Calculated properties

HSE run on RaMg2S3 in Immm, (010) surface, 13.0 Å film finished: theoretical band gap = 3.09 eV
HSE run on wurtzite AlN in P63mc finished: theoretical band gap = 5.62 eV [measured: band gap = 6.2 eV (adamantine, 300 K)]
HSE run on monoclinic Hf2CoNiGe4 in Pm, no. 6 finished: theoretical band gap = 0.00 eV
MS-B86bl run on (001)-oriented tetragonal IrNi surface in I4_1/amd, no. 141, 11.2 Å film finished: theoretical band gap = 0.00 eV
HSE12s run on hexagonal Sc6IrAs2 in P-62m, no. 189 finished: theoretical band gap = 0.00 eV
r2SCAN+D3(BJ) run on monoclinic Al2InGaTeSe3 in Pm, no. 6 finished: theoretical band gap = 1.13 eV
r²SCAN run on monoclinic Ti2Pt6Cu3Ag in Cm, no. 8 finished: theoretical band gap = 0.00 eV
HSE run on hexagonal RhZn2Ga in P6_3/mmc, no. 194 finished: theoretical band gap = 0.00 eV
HSE run on orthorhombic Ca2LaGaN in Cmmm, no. 65 finished: theoretical band gap = 0.00 eV
HSE run on cubic Ti5Ni3 in Im-3m, no. 229 finished: theoretical band gap = 0.00 eV
HSE12s run on (010)-oriented orthorhombic Zr3Ti2N5 surface in Immm, no. 71, 8.9 Å film finished: theoretical band gap = 0.00 eV
r²SCAN run on (10-10)-oriented trigonal Ti3Pd4In2 surface in P-3m1, no. 164, 11.5 Å film finished: theoretical band gap = 0.00 eV
HSE12s run on Ag2Zn2Sn in P4/mbm finished: theoretical band gap = 0.00 eV
HSE06@PBE run on (100)-oriented mixed-valence perovskite CsAuBr3 surface, 3.8 Å film finished: theoretical band gap = 1.65 eV [measured: bulk CsAuBr3 (I4/mmm): band gap = 1.6 eV (optical measurement)]
HSE12s run on (10-10)-oriented hexagonal Ti3Ni3Ge2Si surface in P-62m, no. 189, 5.3 Å film finished: theoretical band gap = 0.00 eV
HSE run on tetragonal Ba3CaMg4P4H4 in I4mm, no. 107 finished: theoretical band gap = 2.15 eV
N12 run on Ca3Cu3As2Sb in P-62m finished: theoretical band gap = 0.00 eV
HSE06+D3 run on trigonal HfZr2S6 in P-31m, no. 162 finished: theoretical band gap = 1.87 eV
WC run on K2LaBiSe4 in P2/m finished: theoretical band gap = 1.79 eV
HSEsol+SOC run on (001)-oriented tetragonal Sc2IrO6 surface in P4_2/mnm, no. 136, 14.0 Å film finished: theoretical band gap = 0.00 eV
rev-vdW-DF2 run on (100)-oriented orthorhombic WTiSi2 surface in Pmn2_1, no. 31, 7.9 Å film finished: theoretical band gap = 0.00 eV
DFT-LDA run on Be2Hf in P6/mmm, (11-20) surface, 3.8 Å film finished: theoretical band gap = 0.00 eV
HSE run on CaYPt2 in Fm-3m, (110) surface, 12.1 Å film finished: theoretical band gap = 0.00 eV
r²SCAN run on high-temperature BaGeO3 finished: theoretical band gap = 4.38 eV
PBEsol+DMFT run on Li2NbF6 in P-31m finished: theoretical band gap = 1.20 eV
HSE run on (100)-oriented tetragonal ScCoNiGe2 surface in I-4m2, no. 119, 3.8 Å film finished: theoretical band gap = 0.00 eV
SOGGA run on (110)-oriented tetragonal Y3RuNi2 surface in P4/mmm, no. 123, 9.4 Å film finished: theoretical band gap = 0.00 eV
HSEsol+SOC run on rhombohedral CdHg2Zn2S5 in R3m, no. 160 finished: theoretical band gap = 1.14 eV
HSE run on (11-20)-oriented rhombohedral KLaSSe surface in R3m, no. 160, 6.5 Å film finished: theoretical band gap = 2.61 eV
HISS run on RbSbF3Br in P-1, (010) surface, 13.6 Å film finished: theoretical band gap = 5.34 eV
HSE run on tetragonal UAsS in I4/mmm, no. 139 finished: theoretical band gap = 0.00 eV [measured: UAsS (P4/nmm): band gap = 0 eV (a metal, no gap)]
PBEsol+DMFT run on hexagonal Y3RhGa3Si2 in P-62m, no. 189 finished: theoretical band gap = 0.00 eV